Calculated properties

Within SevenNet-0 (machine-learned potential), cubic Heusler GaMnNi2 (uniaxial [111] strain of +0.75%) is found to have an average volume per atom of 12.2 Å^3/atom.

FeSe in P63/mmc (-1.5% uniaxial strain along [1-100]) was studied in DFT (PBEsol), where its average volume per atom equals 14.7 Å^3/atom. Experimentally, unstrained FeSe (P63/mmc) has a volume of 17.02 Å³/atom (diffraction).

CoMgO2 in Pmc21 (biaxially strained by -2.25% in the (001) plane) was studied in PET-OMat-S (machine-learned potential), where its average volume per atom equals 12.0 Å^3/atom.

HfO6Zn2Zr in P4/mmm was studied in r2SCAN meta-GGA, where its average volume per atom equals 13.4 Å^3/atom.

MgO2Sn in Imma (pressurized to 4 GPa) was studied in rev-vdW-DF2, where its average volume per atom equals 15.6 Å^3/atom.

Within SevenNet-0 (machine-learned potential), CrFe2PtTi4 in R3m is found to have an average volume per atom of 13.8 Å^3/atom.

Ga2AlP3 in P3m1 was studied in DFT (PBE), where its average volume per atom equals 20.9 Å^3/atom.

Ge2Ni2PdRuSi2 in Pm was studied in PET-OMat-S (machine-learned potential), where its average volume per atom equals 14.0 Å^3/atom.

ScAlN2 in P3m1 was studied in MACE-MPA-0 (machine-learned potential), where its average volume per atom equals 12.4 Å^3/atom.

Within r2SCAN+rVV10, cubic zirconium nitride is found to have an average volume per atom of 12.0 Å^3/atom. Experiment gives it a volume of 11.99 Å³/atom (diffraction).

Within PET-OMat-S (machine-learned potential), GeO3Sn in Pm-3m is found to have an average volume per atom of 13.4 Å^3/atom.

MgCdZn2O4 in P3m1 (P3m1 order with 20% unlike pairs) was studied in MACE-MPA-0 (machine-learned potential), where its average volume per atom equals 13.4 Å^3/atom.

Within MACE-MPA-0 (machine-learned potential), Al2Si2Sr in P-3m1 is found to have an average volume per atom of 22.6 Å^3/atom.

Within PET-OMat-S (machine-learned potential), Fe3LaPb2 in P6/mmm (pressurized to 3 GPa) is found to have an average volume per atom of 20.1 Å^3/atom.

Within MACE-MPA-0 (machine-learned potential), m-zirconium dioxide (uniaxial [001] strain of +2%) is found to have an average volume per atom of 12.4 Å^3/atom. Experimentally, unstrained ZrO2 (P21/c) has a volume of 11.70 Å³/atom (diffraction).

Within DFT (PBE), Cd2HgS3 in P3m1 (biaxially strained by +1% in the (0001) plane) is found to have an average volume per atom of 26.7 Å^3/atom.

Within r2SCAN+D3(BJ), zirconium triselenide in P21/m is found to have an average volume per atom of 24.0 Å^3/atom. Experiment gives ZrSe3 (P21/m) a volume of 23.89 Å³/atom (diffraction).

tetragonal PbTiO3 in P4mm (+1.2% uniaxial strain along [001]) was studied in SevenNet-l3i5 (machine-learned potential), where its average volume per atom equals 14.3 Å^3/atom. Measurements on unstrained PbTiO3 (P4mm) find a volume of 12.68 Å³/atom (298 K, diffraction).

sodium iodide in Fm-3m was studied in DFT (PBEsol), where its average volume per atom equals 32.9 Å^3/atom. Experiment gives NaI (Fm-3m) a volume of 33.90 Å³/atom (diffraction).

Within DFT (PBEsol), Sr2HfTiO6 in Pmm2 (-1.5% biaxial strain in the (010) plane) is found to have an average volume per atom of 12.6 Å^3/atom.

Within r2SCAN meta-GGA, Sc2In3AlN6 in Pm is found to have an average volume per atom of 11.6 Å^3/atom.

Within Stillinger-Weber (force field), hexagonal cadmium telluride is found to have an average volume per atom of 34.0 Å^3/atom. Measurements on CdTe (F-43m) find a volume of 34.01 Å³/atom (diffraction).

Within DFT (PBE), InN4Sc2Y in Pmm2 is found to have an average volume per atom of 12.7 Å^3/atom.

Within PET-MAD-S 1.6 (machine-learned potential), Ag2F5Li3 in I4/mmm (pressurized to 6 GPa) (remark: doubtful: it relaxed to a cell whose proportions differ from the given one's by over 8%) is found to have an average volume per atom of 10.0 Å^3/atom.